Calculated properties

- BaHSi2B2O8F in P1: QSGW with the vertex band gap by QSGW with the vertex 8.61 eV, least direct gap by QSGW with the vertex 8.61 eV
- Lu2RuAl in P4/mmm, (211) surface plane: r2SCAN surface energy 1.61 J/m2
- Zn3BeS4 in Pmn2_1, phosphorus on the sulfur site: the study of a defect (r²SCAN+rVV10, against HSE06's band edges, with one trapped carrier's self-interaction removed) defect's formation energy in mid-gap, under the growth that favours it 0.49 eV
- Ag2TeO2F4 in Pbcn: HSE06 calculated band gap 2.10 eV
- Ga2Al7As9 in P3m1: r²SCAN+rVV10 energy of formation -0.57 eV/atom
- Li2Ca2MgSn2Te6 in R3m: DD-RSH-CAM with spin-orbit coupling calculated excess of the least direct gap over the band gap by DD-RSH-CAM 0.00 eV
- wurtzite beryllium selenide, (11-20) surface plane: r2SCAN surface energy 0.50 J/m2
- 2H-tantalum disulfide: r²SCAN+D4 (remark: the magnetic order is undecided) net moment 0.24 μB/atom
- HgF2·H2O in P-1, (010) surface plane: r²SCAN+rVV10 semilocal ionisation energy 8.07 eV, semilocal electron affinity 5.80 eV
- silver metagermanate in Cmc2_1: HSE06 calculated least direct gap 1.52 eV, calculated band gap with spin-orbit coupling 1.13 eV; vs expt.: Ag2GeO3 (phase not stated): band gap 1.8 eV
- WMo2Te6 in P2_1/m: r²SCAN+rVV10 shear modulus 18 GPa, Young's modulus 46 GPa
- Ti3Re23Si3 in R3m, element: Si: r2SCAN surface energy of the lowest termination of the easiest face 2.31 J/m²
- Sb7Te in P3m1: LDA density 6.75 g/cm³, energy above competing phases 119 meV/atom, states at Fermi level 0.33 per eV per atom
- Ta4Pd in I4/mmm: r2SCAN volume 17.4 Å³/atom
- lead(II) oxide in I4/mmm: r2SCAN volume 28.4 Å³/atom; vs expt.: PbO (P4/nmm): volume 19.63 Å³/atom (78 K, diffraction)
- GdIn6GaSe20 in P2_1: r²SCAN+rVV10 barrier to sliding 2.91 meV/Å², barrier to sliding, at the harder gap if there are two 2.91 meV/Å²